Simulation summary

Calculations on monoclinic YBi2Cu3O6 (space group C2/m) with r2SCAN yield a volume of 16.5 Å³ per atom. Calculations on trigonal Na2LiMnH6 (space group P-3m1) with MACE-MPA-0 (machine-learned potential) yield a volume of 11.6 Å³ per atom. Calculations on Al2InGa5As7Sb (space group Pm) (-0.5% uniaxial strain along [001]) with MACE-MPA-0 (machine-learned potential) yield a volume of 25.0 Å³ per atom. Calculations on trigonal BaAgAlF6 (space group P312) with PET-MAD-S 1.6 (machine-learned potential) yield a volume of 16.3 Å³ per atom. Calculations on 1T''-VTe2 (+1% biaxial strain in the (010) plane) with BEEF-vdW yield a volume of 26.1 Å³ per atom. Calculations on cubic Co4CuSe8 (space group F-43m) (+0.5% biaxial strain in the (111) plane) with PBEsol yield a volume of 18.0 Å³ per atom. Calculations on trigonal Al3PAs2 (space group P-3m1) with rVV10 yield a volume of 18.5 Å³ per atom. With HSE06+D3, we obtain for SbCl5 (space group P63/mmc) a volume of 33.1 Å³ per atom. Experimentally, it has a volume of 31.50 Å³/atom (diffraction). With rVV10, we obtain for monoclinic Hf4Se5S3 (space group Pm) (Pm order with 50% unlike pairs) a volume of 25.0 Å³ per atom. With PET-OMat-S (machine-learned potential), we obtain for hexagonal Mg2Ga (space group P-62c) (at 2 GPa) (remark: doubtful) a volume of 19.4 Å³ per atom. In the lab, Mg2Ga (P-62c) at ambient pressure shows a volume of 20.15 Å³/atom (diffraction). With PET-OMat-S (machine-learned potential), we obtain for orthorhombic SrRuO3 (space group Imma) (+1% biaxial strain in the (010) plane) a volume of 12.6 Å³ per atom. Measurements on unstrained SrRuO3 (Pnma) find a volume of 12.08 Å³/atom (diffraction). With r2SCAN, we obtain for Pd4In3 (space group R-3) (+1.5% uniaxial strain along [1-100]) a volume of 17.2 Å³ per atom. Calculations on Ge2SiC (space group R-3m) (at 2 GPa) with r2SCAN+rVV10 yield a volume of 17.5 Å³ per atom. With PBEsol, we obtain for tetragonal Ba2Y2Ge2O (space group I4/mmm) a volume of 26.5 Å³ per atom. Calculations on CoAl2SeO8 (space group Cmmm) with r2SCAN yield a volume of 8.9 Å³ per atom. Calculations on rhombohedral Cr2Hf2C3 (space group R3m) (-1% biaxial strain in the (10-10) plane) with PET-OMat-S (machine-learned potential) yield a volume of 11.5 Å³ per atom.